Cd4P2I3 (space group Pbca)
functional: r2SCAN
unit-cell parameter a: 12.710 angstrom
cell parameter along the b axis: 13.050 angstrom
unit-cell edge length c: 12.805 angstrom
experiment: a = 12.654, b = 12.89, c = 12.725 Å (diffraction, on the paper's own axes)

chalcopyrite silver indium selenide
functional: r²SCAN+D3
unit-cell parameter a: 6.125 angstrom
unit-cell edge length c: 11.776 angstrom
experiment: a = 6.101, c = 11.691 Å (chalcopyrite, 301 K, X-ray powder diffraction)

double perovskite Cs2TlAgBr6
functional: HSE06, corrected for spin-orbit coupling
E_f: -1.13 eV atom⁻¹

Mg2Cu (space group Fddd)
functional: LDA
unit-cell parameter a: 5.141 angstrom
cell parameter along the b axis: 8.797 angstrom
unit-cell edge length c: 17.876 angstrom
experiment: a = 5.284, b = 9.07, c = 18.25 Å (diffraction, on the paper's own axes)

potassium hydride (KH) (space group Fm-3m)
functional: r²SCAN+rVV10
average volume per atom: 22.2 Å³/atom
experiment: volume = 23.15 Å³/atom (diffraction)

CoGa3 (space group P42/mnm)
functional: r²SCANh
spin moment at the Co site: 0.00 Bohr magnetons

Pd2Ga (space group Pnma)
functional: r²SCAN+D3
unit-cell parameter a: 5.487 angstrom
cell parameter along the b axis: 4.041 angstrom
unit-cell edge length c: 7.757 angstrom
experiment: a = 5.483, b = 4.056, c = 7.786 Å (295 K, diffraction, on the paper's own axes)

beta-Ga2Se3 (space group Cc)
functional: HSEsol
computed band gap E_g: 2.10 eV
experiment: band gap = 1.98 eV (β, 300 K, electrical)

RuGa2 (space group Fddd)
functional: PBE0
average volume per atom: 13.9 Å³/atom

LiGaO2 (space group Pna21)
functional: BEEF-vdW
rigidity modulus μ of the isotropic aggregate: 49.6 GPa
Young's modulus (isotropic average): 125 GPa
isotropic transverse contraction ratio: 0.260
elastic tensor component C11: 168 GPa
elastic tensor component C12: 64.1 GPa
elastic tensor component C13: 45.8 GPa

Y-124 (Y124)
functional: BLYP
spin moment at the Cu site: 0.00 Bohr magnetons

chalcopyrite ZnSnAs2 (space group I-42d), on the r2SCAN+rVV10 structure
functional: PBEsol with ACBN0's U's
computed band gap E_g: 0.48 eV
experiment: band gap = 0.7 eV (polycrystal, thermal gap from Arrhenius slope of high-temperature conductivity)